DFT results

Q: What does TPSS give for GeHfO₈Zr₂ (space group C2/m) (remark: doubtful: it includes the strain energy of another functional's geometry)?
A: The formation enthalpy is -2.98 eV atom⁻¹.

Q: What does HISS+SOC give for NiIn6 (space group P4/mmm)?
A: The calculated band gap is 0.00 eV.

Task: estimate the SevenNet-l3i5 (machine-learned potential) result for Ge₂SiSn (space group Pmm2).
Answer: max. Γ phonon freq. (computed cell) 338.7 cm^-1

Q: What does PBEsol give for intermetallic CrPb₄ (space group Im3̄m) (remark: not the ground state)?
A: The B_0 is 47 GPa.

Task: estimate the GAM result for IrPdCuAl (space group F-43m).
Answer: elastic constant C44 132.6 GPa, isotropic Poisson ratio (VRH) 0.279, polycrystalline longitudinal elastic wave velocity v_l 5.014 km s⁻¹, polycrystalline transverse sound velocity 2.776 km s⁻¹ and Debye temperature derived from elastic moduli 383.8 K

Task: estimate the SevenNet-l3i5 (machine-learned potential) result for Mn (space group Pm-3n).
Answer: V/N 11.1 Å3/atom
Measurements on Mn (I-43m) find a volume of 12.21 Å³/atom (298 K, diffraction).

Task: estimate the r²SCAN result for HfIr2Ga (space group Fmmm).
Answer: unit-cell parameter a 5.922 Å, lattice parameter b 5.923 Å, unit cell dimension c 7.105 Å, calculated density 16.86 g/cc, average nearest-neighbor distance 2.746 Å and average nearest-neighbor distance around Hf (CN = 12) 2.818 Å

Task: estimate the B3PW91 result for ThNI (space group P4/nmm).
Answer: calculated minimum direct band gap 4.143 eV

Q: What does r2SCAN+rVV10 give for Sn4Te4SeS (space group P2/m)?
A: The formation enthalpy is -0.29 eV atom⁻¹.

Q: What does r²SCAN give for AlB₂GaSb₄ (space group Pmm2) (biaxially strained by +1% in the (001) plane)?
A: The V/N is 23.7 Å3/atom.

Q: What does PBEsol give for Cs2Li4AsSb (space group Pmm2)?
A: The V/N is 28.6 Å3/atom.

Task: estimate the PBEsol result for intermetallic CuGa₇ (space group Fm3̄m) (in the unit cell of AgGa₇) (remark: without LO-TO splitting).
Answer: highest-frequency Γ mode without LO–TO splitting 161 cm^-1